DFT results

crystal & symmetry & system & method & computed direct band gap [eV] & lab value \\
\hline
Ge$_{3}$H$_{12}$GaN & R3m & - & DD-r²SCANH & 7.181 & - \\
ordered Sn$_{0.5}$Ge$_{0.5}$S$_{0.25}$Te$_{0.5}$Se$_{0.25}$ & Pm & - & vdW-DF2 & 0.798 & - \\
K2Mg2PBi & P4mm & - & hybrid DFT (HSE06) & 1.357 & - \\
RbAlPH & P63mc & - & rev-vdW-DF2 & 2.627 & - \\
InGaN2 & P3m1 & -2% uniaxial strain along [0001] & evGW@r²SCAN & 1.545 & In0.5Ga0.5N (alloy, wurtzite, P63mc): band gap 1.75 eV (film, 295 K, optical absorption) \\
ordered In$_{0.4}$Al$_{0.6}$P$_{0.2}$As$_{0.8}$ & I$\bar{4}$m2 & P = 6 GPa & PBEsol+D3(BJ) & 1.058 & - \\
In$_{6}$ZnGeN$_{8}$ & P$\bar{4}$2m & lattice parameters set to Sc$_{6}$ZnGeN$_{8}$ values & GW (G0W0 from HSE06) & 0.768 & - \\
Sn4S7Se & R3m & at 1.5 GPa & DFT (PBEsol) & 0.779 & - \\